crystal; space group; system; theory; remark; result; measured
SrCu(SO3)2; C2/c; -; r²SCAN+U; -; computed electronic band gap 1.91 eV; -
ordered Mg₀.₂Hg₀.₈Te(3 1 2); I4̄; -; r2SCAN; -; surface energy 0.19 J/m²; -
Bi₄Pr₅Te; R3̄m; -; rev-vdW-DF2; -; ΔHf -1.11 eV atom⁻¹; -
rocksalt HfN; -; -; the Boltzmann equation for a metal (r²SCAN, scaled by Ziman's formula, with PBEsol's spin-orbit correction); -; ρph(77 K) from Ziman's formula (r2SCAN, with any SOC correction) 2.36 μΩ-cm; -
ordered Hg₀.₂Cd₀.₈Te; R3m; -; r²SCAN+rVV10; -; volume per atom 34.6 Å³/atom; -
Sb₂O₈STe; P1̄; -; r2SCAN; -; ΔHf -1.36 eV atom⁻¹; -
BeO₂H₂; P2₁2₁2₁; -; HSE06; -; computed electronic band gap 7.49 eV; -
In₈Ba₈O₁₉; Cm; -; r2SCAN; -; "a-axis lattice thermal conductivity at 300 K (r2SCAN, phonon BTE) 1.96 W/mK; κL along b at 300 K (r2SCAN, phonon BTE) 1.69 W/mK; lattice thermal conductivity along the c axis at 300 K (BTE, r2SCAN) 2.05 W/mK; Λ50 at 300 K (phonon BTE, r2SCAN) 37.5 nm; direction-averaged phonon thermal conductivity of the isotopically pure crystal at 300 K from the Boltzmann transport equation with r2SCAN 1.90 W/mK; four-phonon scattering rate of heat-carrying phonons normalized to their total rate at 300 K (Boltzmann equation, r2SCAN functional) 9.2 %"; -
CdAg₂SiS₄; I4̄2m; -; r2SCAN; -; r2SCAN logarithmically averaged phonon energy ħω_log at a doping of 0.1 holes per atom 9.4 meV; -
CdAsP; I212121; -; r²SCAN+rVV10; -; "mass density 5.17 g/cm^3; formation energy with respect to competing phases 24 meV/atom; cohesive energy (E_coh) 2.78 eV atom⁻¹"; -
ordered GaTe₀.₂₅Se₀.₇₅; P6₃mc; -; Boltzmann equation in r²SCAN+rVV10; -; "fractional contribution of intermode tunnelling to κph at T = 300 K from the phonon Boltzmann equation in r2SCAN 0.00 %; ratio of maximum to minimum directional lattice thermal conductivity at 300 K from the Boltzmann transport equation with the r2SCAN functional 21.83; r2SCAN BTE phonon thermal conductivity κph in the direction of poorest heat conduction at 300 K 0.82 W/mK; mean relative phonon linewidth at 300 K (BTE, r2SCAN) 0.80 %; mean κ_lat at T = 300 K obtained by solving the phonon Boltzmann equation with r2SCAN force constants 12.19 W/mK; average lattice thermal conductivity at 300 K for a grain size of 20 nm (r2SCAN+rVV10) 2.75 W/mK"; -
Sn₂BaO₅; Pbam; -; r2SCAN; -; bulk modulus 120 GPa; -
ordered CdTe₀.₅Se₀.₅; R3m; temperature: 300; HSE06; -; c-axis lattice thermal conductivity at 300 K from the Boltzmann transport equation with HSE06 5.08 W/mK; -
MoTiN₂; P6₃/mmc; -; r2SCAN; -; magnetic moment 0.00 Bohr magnetons per atom; -
ZrPbO₄; P2₁2₁2; -; r2SCAN; -; computed electronic band gap 1.80 eV; -
NdRb₂P₅O₁₅; Cc; -; at 0 K, r²SCAN; -; "largest component of the clamped Pockels tensor 0.81 pm/V; maximum clamped n³r/ε (ε along the applied field) 0.49 pm/V; constant-strain EO figure of merit n³r in the most favorable direction 3.3 pm/V"; -
MgY₂BaO₅(1 0 0); Pnma; -; r2SCAN; -; surface energy 1.25 J/m²; -
GaFe₈Hf₃; R3m; wavelength: 633, thickness: 10; r2SCAN; -; "minimum plasma frequency over polarization directions 2.74 eV; second-highest principal plasma energy divided by the highest 1; reflectance R at λ = 633 nm 58 %; plasmonic figure of merit −ε′/ε″ at 633 nm 0.00; CIE L* 80; a* -1"; -
AlGa₂Mn₃; P4/mmm; -; phonons alone in PBEsol, with the spins held in order, at 300 K; relaxed again to a c axis 7% shorter than its try's; "phonon-limited electrical resistivity at 300 K 18.95 μΩ-cm; phonon-limited electron mean free path at 300 K 9.1 nm"; -
yavapaiite-type BaGeP₂O₈; C2/m; -; r²SCAN+U; -; computed electronic band gap 5.34 eV; -
GaLa₃OS₅; Pnma; -; DD-r²SCANH with spin-orbit coupling; -; computed electronic band gap 2.37 eV; band gap 2.3 eV (diffuse reflectance)
CdAlBiTe; Pmn21; -; r2SCAN; -; volume per atom 33.5 Å³/atom; -
NiAgF₆; P1̄; -; Boltzmann equation in r²SCAN; without scattering by spins; "ratio of maximum to minimum directional lattice thermal conductivity at 300 K from the Boltzmann transport equation with the r2SCAN functional 1.35; r2SCAN BTE phonon thermal conductivity κph in the direction of poorest heat conduction at 300 K 2.02 W/mK; average κL (r2SCAN, 300 K) 2.4 W/mK"; -
FeBi₃O₇; P2₁; -; r²SCAN+U; -; "mass density 8.61 g/cm^3; formation energy with respect to competing phases 63 meV/atom"; -
Ce7O12; R-3; -; r2SCAN; -; "attenuation length at a wavelength of 30.4 nm from time-dependent DFT 15.4 nm; attenuation length at a wavelength of 58.4 nm from time-dependent DFT 10.2 nm; TD-DFT reflectivity R at λ = 30.4 nm 2.45 %; TD-DFT reflectivity R at λ = 58.4 nm 4.9 %; ratio of the absorption depth at 30.4 nm to that at 58.4 nm 1.51"; -
V₄Sr₄O₁₁; Cmmm; -; r2SCAN; -; bulk modulus 155 GPa; -
CoSb2-type RhP₂; -; -; r2SCAN; -; volume per atom 15.1 Å³/atom; -
MnPtSb; F-43m; -; r²SCAN, from the optical spectrum; -; Drude plasma frequency 5.29 eV; -
m-HfO₂; -; -; Boltzmann equation in r²SCAN; -; "fractional contribution of intermode tunnelling to κph at T = 300 K from the phonon Boltzmann equation in r2SCAN 2.87 %; ratio of maximum to minimum directional lattice thermal conductivity at 300 K from the Boltzmann transport equation with the r2SCAN functional 1.34; r2SCAN BTE phonon thermal conductivity κph in the direction of poorest heat conduction at 300 K 10.30 W/mK; mean relative phonon linewidth at 300 K (BTE, r2SCAN) 1.39 %; average κL (r2SCAN, 300 K) 12.34 W/mK"; thermal conductivity 1.14 W/(m K) (monoclinic)
WC-type MoN; -; -; r2SCAN; -; bulk modulus 371 GPa; MoN (δ, hexagonal): bulk modulus 345 GPa
Ni₁₂Mn₃Ta; P4/mmm; -; r²SCAN+DMFT at 600 K with a fixed double counting; -; "resistivity change with the assumed scattering rate scaled by 0.1 15 %; thermoelectric power factor S²σ of the paramagnetic phase at 600 K from DMFT 5.6 μW/(cm K²); κel (DMFT, PM phase, T = 600 K) 12.2 W/mK"; -
defect chalcopyrite In₂ZnSe₄(1 0 1); -; -; r²SCAN+rVV10; may be polar; surface energy 0.58 J/m²; -